First-principles data

* LaPtGe₂ in #63, (001)-oriented surface, t_film = 8.8 Å: HSE calculated bandgap 0.00 eV
* Y₆In₅Ga in #65: r2SCAN+D3(BJ)-ATM+SOC calculated bandgap 0.00 eV
* In8Sn3 in C2/m, (110) surface, 8.7 Å film: HSE calculated bandgap 0.00 eV
* RuRh2 in P-3m1, (11-20) surface, 6.7 Å film: HSE calculated bandgap 0.00 eV
* Mg₂Ir₃Zn₆ in #12: HSE calculated bandgap 0.00 eV
* BaCoSi in #129: HSE calculated bandgap 0.00 eV
* BeZn₂SSe₂ in #44: HSE calculated bandgap 3.13 eV
* Ag₂HgBr₄ (silver tetrabromomercurate) in #82: r²SCAN calculated bandgap 1.55 eV
* IrRh₄ in #87: r2SCAN+D3(BJ)-ATM calculated bandgap 0.00 eV
* CrNiRh₂ in #123: OFR2 (remark: doubtful) calculated bandgap 0.00 eV
* Mg₂Sn₂GeO₈ in #12: r2SCAN+rVV10 calculated bandgap 2.94 eV
* ScCoC2 in P4/nmm: HSE calculated bandgap 0.00 eV
* YNi₂Ge, (101̄0) surface slab, about 10 Å thick, orientation given in the ordered crystal's axes, with platinum in place of the outermost nickel: GGA-PBEsol calculated bandgap 0.00 eV
* In4Al4Se7S in Pm: mTASK calculated bandgap 2.07 eV
* BeCuS₂ in #115: LAK calculated bandgap 0.00 eV
* CoNi in Pnma, (001) surface, 9.9 Å film: AM05 calculated bandgap 0.00 eV
* SrSnS2 in Pmn21, (010) surface, 11.8 Å film: MS-B86bl calculated bandgap 0.71 eV
* UNiPt4 in F-43m: HSE calculated bandgap 0.00 eV
* Ra₂YMoO₆ in #225, (110)-oriented surface, t_film = 8.9 Å: HISS calculated bandgap 0.00 eV
* In2Al3GaP4As2 in C2: DFT-LDA calculated bandgap 1.14 eV
* ZrSSe in #62: HSE calculated bandgap 1.52 eV; vs lab value: ZrSSe (alloy, P-3m1): band gap 1.32 eV (optical absorption)
* FeNbGe₂ in #129, (100)-oriented surface, t_film = 7.2 Å: HSE calculated bandgap 0.00 eV
* MgNi₄As₂ in #136, (001)-oriented surface, t_film = 9.1 Å: HSE calculated bandgap 0.00 eV
* RbScO2 in I-42d: HISS calculated bandgap 5.74 eV
* CaLaCo₄P₄ in #123: HSEsol calculated bandgap 0.00 eV
* BSe in P-3m1, sheet, 2 layers: r2SCAN+D3(BJ) (remark: doubtful: the cell may not be fully relaxed) calculated bandgap 2.65 eV
* Sc₂As in #129, (100)-oriented surface, t_film = 11.8 Å: GGA-PBEsol calculated bandgap 0.00 eV
* Y₂ZrIr₃ in #194, (101̄0)-oriented surface, t_film = 14.6 Å: HSE calculated bandgap 0.00 eV
* Mn₃Pt₂Ni₅ in #47, (110)-oriented surface, t_film = 6.3 Å: HSE03 calculated bandgap 0.00 eV
* LaYO₂Te in #107, (100)-oriented surface, t_film = 4.0 Å: HSE calculated bandgap 2.63 eV
* Pd₃AuSn in #15: OFR2 calculated bandgap 0.00 eV
* TiRh₂, (010) surface slab, ~8 Å thick, outermost Rh replaced by Ir: HISS calculated bandgap 0.00 eV